r²SCAN gives Si3Te5S (P21/c) an energy of formation of -0.20 eV/atom.
an optimally tuned hybrid (PBE-based, with a spin-orbit correction) gives NaCuAl2Te4 (#82) a theoretical excess of the least direct gap over the band gap, by the optimally tuned hybrid of 0.00 eV.
r²SCAN predicts that the (20-1) surface of AlWO4 (C2/m) has an ionization energy of 5.73 eV.
HSE06+D3 predicts that zinc blende gallium phosphide (#216) has a theoretical least direct gap of 3.03 eV, a theoretical band gap with spin-orbit coupling of 2.18 eV, a density of 4.24 g/cm³ and an energy above competing phases of -406 meV/atom. Experimentally, it has a smallest direct gap of 2.78 eV (E0 end point of the alloy series), a band gap of 2.25 eV (zincblende, 300 K) and a density of 4.13 g/cm³ (theoretical density).
r²SCAN, for the best-conducting or the mean polarisation gives Sr21Nd6O26 (#139) an energy of the lowest plasmon for the best-conducting or the mean polarisation of 1.90 eV.
r²SCAN+U gives Sm7ScMo6O30 (#148) a density of 6.56 g/cm³ and an energy above competing phases of 24 meV/atom.
Boltzmann equation in r²SCAN+rVV10 gives CaSnN2 (#166) (temperature: 300) a mean lattice thermal conductivity in r2SCAN with dispersion forces at 300 K of 17.8 W/(m K), a lattice thermal conductivity in its worst direction at 300 K by the Boltzmann equation in r2SCAN of 13.38 W/(m K), a ratio of the best direction's lattice thermal conductivity to the worst's at 300 K by the Boltzmann equation in r2SCAN of 1.49, a mean width of the phonons, as a share of their frequency, at 300 K by the Boltzmann equation in r2SCAN of 1.60 % and a share of the lattice thermal conductivity that is tunnelling between modes at 300 K by the Boltzmann equation in r2SCAN of 1.04 %.
r²SCAN predicts that MoZn2(10-10) (#194) (different surface termination) has a surface energy of 2.12 J/m2.
r²SCAN predicts that AlSiAs (#156) (temperature: 300) has a lattice thermal conductivity along c at 300 K by the Boltzmann equation in r2SCAN of 49.36 W/(m K).
r²SCAN+rVV10 gives Cu3GeS4 (#31) a density of 4.58 g/cm³, an energy above competing phases of 8 meV/atom, a cohesive energy of 4.02 eV/atom and a states at Fermi level of 0.50 per eV per atom.
r²SCAN predicts that Sc5O4 (#87) has an energy of formation of -2.78 eV/atom.
r²SCAN+rVV10 predicts that Mo2Tc(01-12) (#164) has a surface energy of 3.43 J/m2.
r²SCAN+rVV10 predicts that In2Te(100) (#129) has a surface energy of 0.33 J/m2.
HSE gives Al2CTe (I-42d) a net moment of 0.00 μB/atom.
r²SCAN+U gives CaV2O4 (#13) an energy of formation of -2.79 eV/atom.
HSE06+D3 predicts that rubidium superoxide (RbO2) (#71) has a theoretical band gap of 2.34 eV.